alpha-AgF2 (Pbca): theory against experiment

Density: expt.: 5.942 g/cm³ (orthorhombic) | calculated: rev-vdW-DF2 5.65 g/cm³; r²SCANh 5.83 g/cm³; r²SCAN+D3(BJ) 5.929 g/cm³; PBE+D3(BJ) 5.589 g/cm³; r²SCAN+rVV10 5.94 g/cm³; r²SCAN 5.79 g/cm³; rVV10 5.672 g/cm³
Band gap: expt.: 2.2 eV (alpha-AgF2, ceramic, spectroscopic ellipsometry) | calculated: r²SCANh 1.99 eV; PBE+D3 0.00 eV; LDA 0.00 eV; GW (G0W0 from r²SCAN) 1.89 eV; HSE06 2.58 eV; PBEsol+D3(BJ) 0.00 eV; PBEsol 0.00 eV; r²SCAN 0.74 eV; PBE+rVV10L 0.00 eV; revPBE+D3(BJ) 0.00 eV; LAK 0.00 eV; vdW-DF 0.00 eV; r²SCAN+rVV10 0.00 eV; PBE+D3(BJ) 0.00 eV
Volume: expt.: 13.59 Å³/atom (diffraction); 13.80 Å³/atom (diffraction) | calculated: LDA 13.01 Å³/atom; vdW-DF 15.69 Å³/atom; r²SCAN+D3(BJ) 13.62 Å³/atom; rev-vdW-DF2 14.04 Å³/atom; r²SCANh 13.86 Å³/atom; r²SCAN+rVV10 13.6 Å³/atom; PBE+D3(BJ) 14.43 Å³/atom; r²SCAN 13.94 Å³/atom; PBE+D3 14.09 Å³/atom; rVV10 14.23 Å³/atom
Formation energy: expt.: -365 kJ/mol, or -1.26 eV/atom (formation enthalpy, α); -354 kJ/mol, or -1.22 eV/atom (formation enthalpy, 298.15 K); -86 kcal/mol, or -1.24 eV/atom (formation enthalpy, 298 K); -360.1 kJ/mol, or -1.244 eV per atom (formation enthalpy, at 298 K, from a thermochemical table) | calculated: LDA -1.321 eV/atom; r²SCAN+D3(BJ) -1.3 eV/atom; rVV10 -1.251 eV/atom; r²SCANh -1.33 eV/atom; PBE+D3(BJ) -1.086 eV/atom; r²SCAN+rVV10 -1.343 eV/atom; the RPA on formation and cohesion (on r²SCAN's orbitals) -1.1 eV/atom; r²SCAN -1.341 eV/atom; rev-vdW-DF2 -1.192 eV/atom